Formula  Space group  System  lab value  Functional  Remark  Result
CsMgScS3  Cmcm  -  -  r²SCAN  -  bulk elastic modulus 32 GPa
In$_{3}$SbSe$_{6}$  C2/m, monoclinic  -  -  r2SCAN+rVV10  -  cell volume per atom 28 Å³ per atom
AlMgO$_{4}$Sc  P2/m, monoclinic  -  -  r²SCAN  -  shear modulus μ 88 GPa; Young's modulus (Y) 226 GPa
KPt2  Fd-3m  -  -  r²SCAN  -  formation enthalpy -0.3 eV atom⁻¹
In3O3(BO3)  Cm  -  -  an optimally tuned hybrid with spin-orbit coupling  -  theoretical electronic band gap 3.9 eV
AlNOZn  Pca2$_{1}$, orthorhombic  -  -  r2SCAN+rVV10  -  shear modulus μ 81 GPa; Young's modulus (Y) 211 GPa
ScO2  C2/m  (11-1) surface  -  r²SCAN  -  ionization potential 5.7 eV
NbSi$_{3}$Th  P6$_{3}$/mmc, hexagonal  -  -  Ziman's formula (on r2SCAN's electron-phonon coupling, with PBEsol's spin-orbit correction)  -  r2SCAN phonon-limited temperature coefficient of resistivity α at 300 K with any correction for spin-orbit coupling 0.396 % per K
B$_{2}$Ni$_{3}$Pt$_{2}$  C2/m, monoclinic  -  -  r²SCAN  -  cell volume per atom 10 Å³ per atom
Cu3Au-type PbPt$_{3}$  -  -  volume 16.71 Å³/atom (diffraction)  GGA-PBEsol  -  cell volume per atom 17 Å³ per atom
BiCTi$_{3}$  Pm$\bar{3}$m, cubic  -  -  r²SCAN  -  ρ 7.64 g/cm3; decomposition energy ΔE$_{d}$ (compound minus competing phases) 150 meV per atom; cohesive energy of the solid 5.23 eV atom⁻¹; density of states at the Fermi level 0.94 per eV per atom
chalcopyrite ZnSnP2  I-42d  -  -  AMSET without the carriers' screening of phonons (r2SCAN's bands fitted to HSE06's, with spin-orbit coupling)  -  hole mobility at 900 K (AMSET) 54 cm² V⁻¹ s⁻¹; AMSET-calculated p-type power factor maximized over carrier concentration at 900 K 69.0 μW/(cm K²); AMSET thermopower at 900 K for 10¹⁹ cm⁻³ hole doping 479 μV/K; peak p-type ZT at 900 K with an assumed lattice thermal conductivity 2.14; hole drift mobility along the second-best axis at T = 900 K from AMSET 55 cm² V⁻¹ s⁻¹; Fröhlich scattering rate for holes in the pristine material at 900 K 57.8 per ps
AuGe$_{4}$  Ccce, orthorhombic  gap: HSE06, wavelength: 193, period: 100, width: 30, height: 150  -  an index that was given by hand  with an index that was given by hand  extinction ratio of the wire-grid polarizer at 193 nm 11.3 dB; transmittance of the wire-grid polarizer at 193 nm 28 %; film RI at 193 nm 0.95; Im(ñ) of the film at 193 nm 2.09
GaN$_{4}$Nb$_{3}$  Pm$\bar{3}$m, cubic  -  -  GGA-PBEsol  -  bulk elastic modulus 288 GPa
Ca2Cu12Zn5  R-3m  -  -  r²SCAN  -  ρ 7.23 g/cm3; decomposition energy ΔE$_{d}$ (compound minus competing phases) 28 meV per atom; cohesive energy of the solid 3.18 eV atom⁻¹; density of states at the Fermi level 0.35 per eV per atom
GeIn$_{2}$S  I$\bar{4}$2d, tetragonal  -  -  r2SCANh  -  formation enthalpy -0.4 eV atom⁻¹